{"formula": "GaAlN2", "sg": "Pmn21", "xc": "MACE-MPA-0+D3(BJ) (machine-learned potential)", "G_Hill [GPa]": 107.7, "VRH Young's modulus [GPa]": 269.9, "Poisson's ratio (Hill)": 0.253, "empirical-model Hv [GPa]": 16.27, "longitudinal wave speed c_L in a polycrystal [km s⁻¹]": 8.281, "isotropic aggregate V_S [km s⁻¹]": 4.764}
{"formula": "ordered Mg₀.₅Zn₀.₅O", "sg": "P4̄m2, #115", "xc": "PET-OMAD-S (machine-learned potential)", "G_Hill [GPa]": 41.91, "VRH Young's modulus [GPa]": 113.4, "elastic stiffness constant C11 [GPa]": 205.1, "elastic stiffness constant C12 [GPa]": 72.87, "elastic stiffness constant C13 [GPa]": 114.0, "elastic stiffness constant C33 [GPa]": 149.5}
{"formula": "Ba₂RuPbO₆", "sg": "P4/mmm, #123", "xc": "GGA-PBEsol", "G_Hill [GPa]": 67.64, "VRH Young's modulus [GPa]": 168.3, "elastic stiffness constant C11 [GPa]": 224.6, "elastic stiffness constant C12 [GPa]": 57.22, "elastic stiffness constant C13 [GPa]": 52.43, "elastic stiffness constant C33 [GPa]": 215.2}
{"formula": "cubic perovskite CsHgF₃", "xc": "PET-MAD-S 1.6 (machine-learned potential)", "G_Hill [GPa]": 17.78, "VRH Young's modulus [GPa]": 48.38, "elastic stiffness constant C11 [GPa]": 89.84, "elastic stiffness constant C12 [GPa]": 41.64, "elastic stiffness constant C44 [GPa]": 14.48, "Poisson's ratio (Hill)": 0.360}
{"formula": "TaMo2W4Al", "sg": "P4/mmm", "xc": "MACE-MPA-0 (machine-learned potential)", "G_Hill [GPa]": 93.61, "VRH Young's modulus [GPa]": 253.3, "elastic stiffness constant C11 [GPa]": 422.8, "elastic stiffness constant C12 [GPa]": 227.3, "elastic stiffness constant C13 [GPa]": 222.7, "elastic stiffness constant C33 [GPa]": 396.0}
{"formula": "Ga2AlAs3", "sg": "C222", "xc": "GFN1-xTB (tight binding)", "G_Hill [GPa]": 28.70, "VRH Young's modulus [GPa]": 74.08, "highest phonon frequency at q = 0 for the cell used in the calculation [cm-1]": 331.9, "energy relative to the ordered I4̄m2 structure [meV per atom]": -4.278, "Poisson's ratio (Hill)": 0.291, "empirical-model Hv [GPa]": 4.333}
{"formula": "In2AlN3", "sg": "I-4m2", "xc": "GGA-PBE", "G_Hill [GPa]": 67.79, "VRH Young's modulus [GPa]": 175.6, "elastic stiffness constant C11 [GPa]": 257.4, "elastic stiffness constant C12 [GPa]": 54.27, "elastic stiffness constant C13 [GPa]": 117.5}
{"formula": "SnSi₅Ge₆", "sg": "Pm, #6", "xc": "PET-OMAD-S (machine-learned potential)", "G_Hill [GPa]": 38.71, "VRH Young's modulus [GPa]": 98.15, "Poisson's ratio (Hill)": 0.268, "empirical-model Hv [GPa]": 5.845, "longitudinal wave speed c_L in a polycrystal [km s⁻¹]": 5.319, "isotropic aggregate V_S [km s⁻¹]": 2.995}
{"formula": "LiAlO₂", "sg": "P4₁2₁2, #92", "xc": "GGA-PBEsol", "G_Hill [GPa]": 49.77, "VRH Young's modulus [GPa]": 127.2, "elastic stiffness constant C11 [GPa]": 134.8, "elastic stiffness constant C12 [GPa]": 71.23, "elastic stiffness constant C13 [GPa]": 70.36}
{"formula": "GaBP₂", "sg": "R3m, #160", "xc": "GGA-PBEsol", "G_Hill [GPa]": 80.68, "VRH Young's modulus [GPa]": 194.9, "elastic stiffness constant C11 [GPa]": 212.2, "elastic stiffness constant C12 [GPa]": 51.37, "elastic stiffness constant C13 [GPa]": 49.96}
{"formula": "sulvanite-type Cu₃TaS₄", "sg": "P4̄3m, #215", "xc": "GGA-PBEsol", "G_Hill [GPa]": 27.48, "VRH Young's modulus [GPa]": 68.64, "elastic stiffness constant C11 [GPa]": 105.1, "elastic stiffness constant C12 [GPa]": 15.77, "elastic stiffness constant C44 [GPa]": 19.65}
{"formula": "CoCu", "sg": "R3̄m, #166", "xc": "MEAM (force field)", "G_Hill [GPa]": 67.03, "VRH Young's modulus [GPa]": 180.6, "elastic stiffness constant C11 [GPa]": 302.3, "elastic stiffness constant C12 [GPa]": 147.3, "elastic stiffness constant C13 [GPa]": 147.2, "elastic stiffness constant C33 [GPa]": 286.7}
{"formula": "ordered Ga₀.₅Al₀.₅As₀.₅Sb₀.₅", "sg": "R3m, #160", "xc": "GGA-PBE", "G_Hill [GPa]": 34.71, "VRH Young's modulus [GPa]": 85.90, "elastic stiffness constant C11 [GPa]": 106.8, "elastic stiffness constant C12 [GPa]": 31.32, "elastic stiffness constant C13 [GPa]": 24.94}
{"formula": "SnSi₂O₆", "sg": "C2, #5", "xc": "LDA", "G_Hill [GPa]": 24.37, "VRH Young's modulus [GPa]": 60.60, "Poisson's ratio (Hill)": 0.243, "longitudinal wave speed c_L in a polycrystal [km s⁻¹]": 4.319, "isotropic aggregate V_S [km s⁻¹]": 2.516}
{"formula": "Au₃Na₅O₄", "sg": "I4/mmm, #139", "xc": "MACE-MPA-0 (machine-learned potential)", "G_Hill [GPa]": 30.64, "VRH Young's modulus [GPa]": 77.03, "elastic stiffness constant C11 [GPa]": 77.86, "elastic stiffness constant C12 [GPa]": 26.43, "elastic stiffness constant C13 [GPa]": 22.55, "elastic stiffness constant C33 [GPa]": 217.6}
{"formula": "VPtSi", "sg": "P6̄2m, #189", "xc": "PET-OMat-S (machine-learned potential)", "remark": "not the ground state", "G_Hill [GPa]": 82.60, "VRH Young's modulus [GPa]": 214.1, "elastic stiffness constant C11 [GPa]": 292.4, "elastic stiffness constant C12 [GPa]": 125.2, "elastic stiffness constant C13 [GPa]": 131.5, "elastic stiffness constant C33 [GPa]": 225.1}
{"formula": "MgCuZn₂O₄", "sg": "Cm, #8", "xc": "MACE-MPA-0 (machine-learned potential)", "G_Hill [GPa]": 32.86, "VRH Young's modulus [GPa]": 90.33, "Poisson's ratio (Hill)": 0.374, "longitudinal wave speed c_L in a polycrystal [km s⁻¹]": 5.846, "isotropic aggregate V_S [km s⁻¹]": 2.619, "elastic Debye temperature θ_D [K]": 381.6}
{"formula": "Hf₂NbVO₈", "sg": "Cmm2, #35", "xc": "MACE-MPA-0 (machine-learned potential)", "G_Hill [GPa]": 83.95, "VRH Young's modulus [GPa]": 219.5, "Poisson's ratio (Hill)": 0.308, "longitudinal wave speed c_L in a polycrystal [km s⁻¹]": 6.534, "isotropic aggregate V_S [km s⁻¹]": 3.445, "elastic Debye temperature θ_D [K]": 496.7}
{"formula": "TaMoN₂", "sg": "P3̄m1, #164", "xc": "MACE-MPA-0 (machine-learned potential)", "G_Hill [GPa]": 160.9, "VRH Young's modulus [GPa]": 422.6, "elastic stiffness constant C11 [GPa]": 587.2, "elastic stiffness constant C12 [GPa]": 272.1, "elastic stiffness constant C13 [GPa]": 244.7, "elastic stiffness constant C33 [GPa]": 710.9}
{"formula": "Cu2CdZnO4", "sg": "Cm", "xc": "MACE-MPA-0 (machine-learned potential)", "G_Hill [GPa]": 20.82, "VRH Young's modulus [GPa]": 58.67, "Poisson's ratio (Hill)": 0.409, "longitudinal wave speed c_L in a polycrystal [km s⁻¹]": 4.803, "isotropic aggregate V_S [km s⁻¹]": 1.887, "elastic Debye temperature θ_D [K]": 270.1}
{"formula": "In₃GaAs₃Bi", "sg": "Amm2, #38", "xc": "r2SCAN+D3(BJ)-ATM", "G_Hill [GPa]": 23.88, "VRH Young's modulus [GPa]": 62.24, "Poisson's ratio (Hill)": 0.303, "longitudinal wave speed c_L in a polycrystal [km s⁻¹]": 3.735, "isotropic aggregate V_S [km s⁻¹]": 1.985, "elastic Debye temperature θ_D [K]": 214.8}
{"formula": "cubic GeSe", "xc": "GGA-PBE", "G_Hill [GPa]": 44.13, "VRH Young's modulus [GPa]": 106.0, "elastic stiffness constant C11 [GPa]": 161.2, "elastic stiffness constant C12 [GPa]": 8.04, "elastic stiffness constant C44 [GPa]": 30.00}
{"formula": "MnIrCoNi₅", "sg": "Pmmm, #47", "xc": "SevenNet-0 (machine-learned potential)", "G_Hill [GPa]": 61.40, "VRH Young's modulus [GPa]": 166.5, "Poisson's ratio (Hill)": 0.356, "longitudinal wave speed c_L in a polycrystal [km s⁻¹]": 5.042, "isotropic aggregate V_S [km s⁻¹]": 2.383, "elastic Debye temperature θ_D [K]": 353.6}
{"formula": "ordered PtNiGe₀.₅Si₁.₅", "sg": "Pm, #6", "xc": "PET-OMat-S (machine-learned potential)", "G_Hill [GPa]": 64.16, "VRH Young's modulus [GPa]": 169.8}
{"formula": "Co₂PtNi", "sg": "Cmmm, #65", "xc": "EAM (force field)", "G_Hill [GPa]": 60.51, "VRH Young's modulus [GPa]": 164.6, "Poisson's ratio (Hill)": 0.360, "longitudinal wave speed c_L in a polycrystal [km s⁻¹]": 4.586, "isotropic aggregate V_S [km s⁻¹]": 2.147, "elastic Debye temperature θ_D [K]": 316.5}
{"formula": "Ba3Zr2NbO9", "sg": "P4/mmm", "xc": "SevenNet-0 (machine-learned potential)", "G_Hill [GPa]": 79.87, "VRH Young's modulus [GPa]": 203.9, "elastic stiffness constant C11 [GPa]": 278.8, "elastic stiffness constant C12 [GPa]": 86.89, "elastic stiffness constant C13 [GPa]": 88.61, "elastic stiffness constant C33 [GPa]": 283.2}
{"formula": "zinc-blende SiGe", "sg": "F-43m", "xc": "GGA-PBEsol", "G_Hill [GPa]": 57.50, "VRH Young's modulus [GPa]": 139.5, "elastic stiffness constant C11 [GPa]": 138.3, "elastic stiffness constant C12 [GPa]": 52.47, "elastic stiffness constant C44 [GPa]": 69.92}
{"formula": "Cs₂RbBr₃", "sg": "I4/mmm, #139", "xc": "GGA-PBE", "G_Hill [GPa]": 5.41, "VRH Young's modulus [GPa]": 13.89, "elastic stiffness constant C11 [GPa]": 17.49, "elastic stiffness constant C12 [GPa]": 10.59, "elastic stiffness constant C13 [GPa]": 3.95}
{"formula": "ordered CdS₀.₂₅Se₀.₅Te₀.₂₅", "sg": "Pm, #6", "xc": "Stillinger-Weber (force field)", "G_Hill [GPa]": 29.16, "VRH Young's modulus [GPa]": 73.67, "Poisson's ratio (Hill)": 0.263, "longitudinal wave speed c_L in a polycrystal [km s⁻¹]": 4.022, "isotropic aggregate V_S [km s⁻¹]": 2.280, "elastic Debye temperature θ_D [K]": 247.4}
{"formula": "PtNi₃Ge₂Si₂", "sg": "Pm, #6", "xc": "SevenNet-0 (machine-learned potential)", "G_Hill [GPa]": 31.96, "VRH Young's modulus [GPa]": 89.36, "Poisson's ratio (Hill)": 0.398, "longitudinal wave speed c_L in a polycrystal [km s⁻¹]": 4.669, "isotropic aggregate V_S [km s⁻¹]": 1.922, "elastic Debye temperature θ_D [K]": 270.4}
{"formula": "BeTe", "sg": "F-43m", "xc": "SevenNet-0 (machine-learned potential)", "G_Hill [GPa]": 16.38, "VRH Young's modulus [GPa]": 44.87, "elastic stiffness constant C11 [GPa]": 73.30, "elastic stiffness constant C12 [GPa]": 49.38, "elastic stiffness constant C44 [GPa]": 20.22, "Poisson's ratio (Hill)": 0.370, "measured": "BeTe (F-43m): C11 89 GPa (film, Raman frequencies of folded acoustic phonons)"}
{"formula": "CsSnF₃", "sg": "Pm3̄m, #221", "xc": "GGA-PBEsol", "G_Hill [GPa]": 17.66, "VRH Young's modulus [GPa]": 47.03, "elastic stiffness constant C11 [GPa]": 88.07, "elastic stiffness constant C12 [GPa]": 25.92, "elastic stiffness constant C44 [GPa]": 11.86}